formula, symmetry, case, experiment, theory, result
Hf2TiNbN4, "Imma, #74", "Imma-ordered, unlike-pair fraction 62%", -, r2SCAN, density of states within about 0.4 eV of the Fermi energy 0.389 states/eV per atom; energy relative to the ordered P2/m structure 18.12 meV/atom
TiTa2NbCo8, R3m, -, -, LDA, density of states within about 0.4 eV of the Fermi energy 1.422 states/eV per atom; maximum site-projected spin moment 0.008 Bohr magnetons
W8CoNiSi2, P422, -1.5% biaxial strain in the (001) plane, -, PBEsol, density of states within about 0.4 eV of the Fermi energy 0.557 states/eV per atom; strain-induced change in total energy 12.38 meV/atom; average in-plane stress (tensile positive) -9.331 GPa
B3V3N8, "P-6, #174", "ε_[1-100] = -4.5%, uniaxial", -, PBEsol, density of states within about 0.4 eV of the Fermi energy 0.156 states/eV per atom; strain-induced change in total energy 12.12 meV/atom; uniaxial stress (tension positive) -8.716 GPa
MnFe2Co4Ni5, Pmmm, +2.4% uniaxial strain along [001], -, vdW-DF, density of states within about 0.4 eV of the Fermi energy 1.009 states/eV per atom; spin polarization around the Fermi energy -22.88 %; maximum site-projected spin moment 2.751 Bohr magnetons
TiTe2, "Pa-3, #205", -, -, PBEsol, density of states within about 0.4 eV of the Fermi energy 1.295 states/eV per atom; spin polarization around the Fermi energy 14.30 %; maximum site-projected spin moment 0.191 Bohr magnetons
RuCo2Ni2Si10, "I4mm, #107", "(001) plane strained biaxially by -2.25%, remaining dimensions unchanged", -, PBEsol, density of states within about 0.4 eV of the Fermi energy 0.265 states/eV per atom; strain-induced change in total energy 16.84 meV/atom; average in-plane stress (tensile positive) -9.568 GPa
CuO2, "Fd-3m, #227", -, -, PBEsol, density of states within about 0.4 eV of the Fermi energy 0.798 states/eV per atom; spin polarization around the Fermi energy 59.72 %; maximum site-projected spin moment 0.307 Bohr magnetons
BaZrNi8Sn2, "Cmmm, #65", "ε_[100] = -1.5%, uniaxial", -, PBEsol, density of states within about 0.4 eV of the Fermi energy 0.960 states/eV per atom
Mo5S4Se6, "P-3m1, #164", -, -, r2SCAN, density of states within about 0.4 eV of the Fermi energy 0.405 states/eV per atom
Au3Ag4In5, "Cm, #8", -2.25% (010) biaxial strain, -, r2SCAN, density of states within about 0.4 eV of the Fermi energy 0.277 states/eV per atom; average in-plane stress (tensile positive) -2.991 GPa
NbW6MoPt4, "Pm, #6", -1% (010) biaxial strain, -, PBEsol, density of states within about 0.4 eV of the Fermi energy 0.705 states/eV per atom; strain-induced change in total energy 5.423 meV/atom; average in-plane stress (tensile positive) -5.530 GPa
Zr2Ru2AsP, "P-6, #174", -, -, r2SCAN+rVV10, density of states within about 0.4 eV of the Fermi energy 0.449 states/eV per atom
CoIn3, "P42/mnm, #136", -, -, PBE, density of states within about 0.4 eV of the Fermi energy 0.482 states/eV per atom
HfMn6Sn6, P6/mmm, +1.5% uniaxial strain along [0001], "unstrained HfMn6Sn6 (P6/mmm): ordered moment = 2.18 μB (powder, for Mn, 2 K, neutron diffraction)", PBE, density of states within about 0.4 eV of the Fermi energy 0.528 states/eV per atom; spin polarization around the Fermi energy -3.39 %; maximum site-projected spin moment 2.309 Bohr magnetons
Sb4Al2N3As3, "P3m1, #156", -, -, BLYP, density of states within about 0.4 eV of the Fermi energy 0.378 states/eV per atom